Simulation summary

Crystal  Symmetry  System  experiment  Method  Remark  Result
MgRuNiAl  F-43m, no. 216  -  -  PBEsol  -  Debye temperature from elastic wave velocities 508.4 K
B19 TiPt  Pmma  +2% biaxial strain in the (001) plane  unstrained TiPt (Pm-3m): volume = 16.26 Å³/atom (diffraction)  HSE06  -  atomic volume 15.7 Å3/atom
BaLaNO  R3m, no. 160  -  -  HSE06  without LO-TO splitting  highest Γ-point phonon frequency 459 cm^-1
MoRu$_2$Si  P4/mmm, no. 123  -  -  HSE06  -  DOS near E$_F$ (about ±0.4 eV) 0.419 states/eV per atom
WTa₅CN₅  P3m1, #156  -  -  BEEF-vdW  -  enthalpy of formation -0.78 eV/atom
HfTiTaPd  P4mm, no. 99  -  -  HSE06  -  computed band-gap energy 0.00 eV
HfTiNiSi3  Amm2  -  -  SCAN  doubtful: it includes the strain energy of another functional's geometry  enthalpy of formation -0.47 eV/atom
CdAl2Te4  P4/nbm  -  -  PBEsol  -  atomic volume 29.3 Å3/atom
Ba$_2$CdTeO$_6$  R-3, no. 148  +3.6% biaxial strain in the (0001) plane  unstrained Ba2CdTeO6 (I4/m): band gap = 3.3 eV (powder, diffuse reflectance)  DD-RSH-CAM  -  computed band-gap energy 3.89 eV
Ce$_2$TeH$_4$  R-3m, no. 166  -  -  HSE06  doubtful: the reference from which the result counts may be unsound  enthalpy of formation -1.16 eV/atom
SnPbGe$_7$Si  Cm, no. 8  -  -  r²SCAN  -  average distance between Sn and its 4 nearest neighbours 2.627 Å; average distance between Pb and its 4 nearest neighbours 2.689 Å
La$_2$O$_2$Te  P-3m1, no. 164  -  -  PBEsol  without LO-TO splitting  highest Γ-point phonon frequency 380 cm^-1
SrMgSe$_4$  I222, no. 23  -  -  mTASK  -  directional harmonic mean hole mass ⟨1/m$_h$*⟩⁻¹ 0.713 m₀
Ba$_4$N$_2$HI  R-3m, no. 166  -  -  AM05  without LO-TO splitting  highest Γ-point phonon frequency 680 cm^-1
TiGaSi  Cmcm, no. 63  -  -  LDA  -  enthalpy of formation -0.59 eV/atom
SrCaI3Br  C2/m  -  -  r2SCAN+D3(BJ)  doubtful  CBM effective mass 0.75 m₀
ε-In$_2$S$_3$  -  -3% biaxial strain in the (11-20) plane, other dimensions held  unstrained In2S3 (β, I41/amd): smallest direct gap = 2.03 eV (300 K, optical)  r2SCANh  -  computed minimum direct band gap 2.341 eV
In7PSb6  I-4m2  -  -  PBEsol+D3  -  computed band-gap energy 0.00 eV
Ru$_5$Ge  P2/m, no. 10  -  -  PBEsol  doubtful: it relaxed to a cell whose proportions differ from the given one's by over 8%  enthalpy of formation 0.07 eV/atom
KICl  Cm, no. 8  -  -  PBEsol  doubtful  directional harmonic mean hole mass ⟨1/m$_h$*⟩⁻¹ 1.343 m₀
Na$_2$YBiTe$_4$  P2/m, no. 10  -  -  GW (G0W0 from r2SCAN)  -  computed band-gap energy 2.14 eV
Ba$_2$MgS$_2$Br$_2$  I4/mmm, no. 139  -1% biaxial strain in the (100) plane  -  HSE06  -  computed minimum direct band gap 3.795 eV
Zr$_3$AgZn$_2$  P4/mmm, no. 123  +1.6% biaxial strain in the (001) plane  -  HSE06  -  atomic volume 19.2 Å3/atom
ScZrTi$_2$P$_2$  I4mm, no. 107  -  -  HSE12s  -  computed band-gap energy 0.00 eV